When In$_{3}$Ga$_{2}$As$_{2}$Bi$_{3}$ in R3m, #160 is calculated with PBEsol, the lowest zone-center optical phonon frequency (negative if imaginary) is 20.41 cm^-1.

When wurtzite GaAs in P63mc is calculated with GFN1-xTB (tight binding), the lowest zone-center optical phonon frequency (negative if imaginary) is 46.29 cm^-1.

When Ga0.5Al0.5N (alloy, P63mc) is measured, the electronic permittivity is 4.4 (film, in the basal plane, infrared ellipsometry). When ordered Ga$_{0.5}$Al$_{0.5}$N in R3m, #160 (+1% biaxial strain in the (10-10) plane) is calculated with PBEsol, the lowest zone-center optical phonon frequency (negative if imaginary) is 111.8 cm^-1, the relative permittivity ε$_{r}$ (electronic contribution, averaged over directions) is 5.277 and the directionally averaged long-wavelength refractive index is 2.297.

We ran HSE06 on ordered In$_{2}$S$_{0.5}$Se$_{0.5}$ in C2/m, #12 (+1% biaxial strain in the (001) plane) and found that its lowest zone-center optical phonon frequency (negative if imaginary) is 37.86 cm^-1.

When CsSnF3 in R3c is calculated with PBEsol, the lowest zone-center optical phonon frequency (negative if imaginary) is 53.93 cm^-1, the relative permittivity ε$_{r}$ (electronic contribution, averaged over directions) is 2.836, the directionally averaged long-wavelength refractive index is 1.684 and the linear birefringence (e-ray index minus o-ray index) is 0.004.

We ran PET-OMat-S (machine-learned potential) on Na$_{3}$VH$_{6}$ in R-3, #148 and found that its lowest zone-center optical phonon frequency (negative if imaginary) is -187.4 cm^-1.

We ran PBEsol on L12-ordered Ni$_{3}$Co and found that its lowest zone-center optical phonon frequency (negative if imaginary) is 212.3 cm^-1.

We ran PBEsol on TiNb$_{7}$ in P4/mmm, #123 and found that its lowest zone-center optical phonon frequency (negative if imaginary) is 104.5 cm^-1.